First-principles data

OFR2 run on cubic AlTi3C in Pm-3m finished: electronic DOS in a window of about ±0.4 eV centered on the Fermi energy = 0.685 states/eV per atom
DFT (PBEsol) run on monoclinic ordered Cd0.5Hg0.5S0.25Te0.75 in Cm, (010) surface plane, thickness t = 4.5 Å finished: calculated band gap = 1.59 eV
r2SCAN meta-GGA run on tetragonal Ca11Sr in P4/mmm, neutral calcium vacancy (site 3 of 5), 24-atom simulation cell finished: electronic DOS in a window of about ±0.4 eV centered on the Fermi energy = 1.128 states/eV per atom
AM05 run on CuInCl4 in I-4, neutral Cu vacancy, 30-atom cell finished: total spin moment per cell = 1 μ_B, largest on-site spin moment = 0.187 μ_B
HSE06 hybrid DFT run on ZrNbNO3 in P21, (100) surface, 14.9 Å film finished: average nearest-neighbor distance = 1.986 Å, vertical distance between the film's topmost and bottommost nuclei = 14.24 Å, shortest interatomic distance = 1.837 Å
r2SCAN meta-GGA run on monoclinic Cr2Mg2O7 in C2/m (remark: doubtful) finished: effective mass of electrons = 1.88 m₀
rVV10 run on trigonal GaIn2Se2S in P3m1, neutral indium vacancy (next to 1 Ga and 3 S), 36-atom simulation cell (remark: doubtful: the moment doesn't fit the electron count, so bands are partly filled on this k-mesh) finished: total spin moment per cell = 0.625 μ_B, largest on-site spin moment = 0.053 μ_B
MACE-MPA-0 (machine-learned potential) run on trigonal Mn3Se4Te2 in P3m1, neutral tellurium on the selenium site (site 1 of 4), pure-element reservoirs, 36-atom supercell (remark: doubtful: it includes the strain energy of another functional's geometry) finished: E_form = 0.32 eV
rev-vdW-DF2 run on orthorhombic GaAl2P2As in Imm2, (010) surface plane, thickness t = 5.9 Å finished: ionisation energy = 5.63 eV
r²SCAN+rVV10 run on CaMnOS in Cmc21, (100) surface, 5.6 Å film (remark: not the ground state) finished: ionisation energy = 3.93 eV
HSE06 hybrid DFT run on monoclinic PtMnSe4 in C2/m (remark: not the ground state; doubtful: the moment doesn't fit the electron count, so bands are partly filled on this k-mesh) finished: calculated ε(lowest unoccupied) − ε(highest occupied) = 0.000 eV, largest on-site spin moment = 3.851 μ_B
r2SCAN meta-GGA run on tetragonal WTa2O6 in P4_2/mnm, (001) surface plane, thickness t = 4.2 Å finished: electronic DOS in a window of about ±0.2 eV centered on the Fermi energy = 0.697 states/eV per atom
MACE-MPA-0+D3(BJ) (machine-learned potential) run on monoclinic ordered Ta0.5Nb0.5Cl3Br in C2 finished: atomic volume = 26.1 Å3/atom
r2SCAN meta-GGA run on monoclinic GeO2 (germanium dioxide) in C2/m finished: atomic volume = 9.8 Å3/atom [expt.: GeO2 (P42/mnm): volume = 9.23 Å³/atom (diffraction)]
r²SCAN+rVV10 run on orthorhombic Ru6TaHf5 in Immm, neutral ruthenium on the hafnium site (site 2 of 3), pure-element reservoirs, 24-atom supercell (remark: doubtful: it includes the strain energy of another functional's geometry) finished: E_form = 2.86 eV
AM05 run on Zr6CoAs2 in P31m, neutral Co interstitial, 27-atom cell finished: electronic DOS in a window of about ±0.4 eV centered on the Fermi energy = 0.829 states/eV per atom
HISS run on tetragonal NiPt4Fe4 in I4/mmm, (110) surface plane, thickness t = 11.4 Å (remark: doubtful: the run may have ended in a false, metastable or unconverged electronic or spin state) finished: electronic DOS in a window of about ±0.2 eV centered on the Fermi energy = 0.197 states/eV per atom, electron spin polarization in an energy window around EF = 22.52 %, largest on-site spin moment = 3.557 μ_B
r2SCAN meta-GGA run on trigonal La3N2S in P-3m1, (11-20) surface plane, thickness t = 5.7 Å finished: electronic DOS in a window of about ±0.2 eV centered on the Fermi energy = 0.538 states/eV per atom
HISS run on tetragonal ordered PbSe0.5Te0.5 in I4_1/amd, (110) surface plane, thickness t = 8.9 Å (remark: doubtful: it includes the strain energy of another functional's geometry) finished: surface energy σ = 0.23 J m⁻²
r²SCAN+rVV10 run on HfMo2O8 in P-3m1, sheet, 2 layers finished: ionisation energy = 9.20 eV
PET-OMat-S (machine-learned potential) run on tetragonal PtTa2 in I4/mcm finished: elastic stiffness constant C44 = 97.48 GPa, Poisson's ratio (Voigt–Reuss–Hill average) = 0.316, vL (polycrystal) = 4.530 km/s, polycrystalline transverse sound velocity = 2.350 km/s, elastic Debye temperature θD = 300.3 K
r2SCAN meta-GGA run on Ga3Al2PSb4 in R3m, (11-20) surface, 6.4 Å film finished: average nearest-neighbor distance = 2.562 Å, vertical distance between the film's topmost and bottommost nuclei = 4.915 Å, shortest interatomic distance = 2.320 Å
OFR2 run on rhombohedral ScSbNi2O6 in R3, zinc atom occupying a nickel lattice site (site 2 of 2), 1 in every 8 substituted (remark: doubtful: it includes the strain energy of another functional's geometry) finished: substitution energy E_sub = -1.04 eV
r²SCAN+D3(BJ) run on InSnTe in R-3m finished: ΔEf = -0.28 eV/atom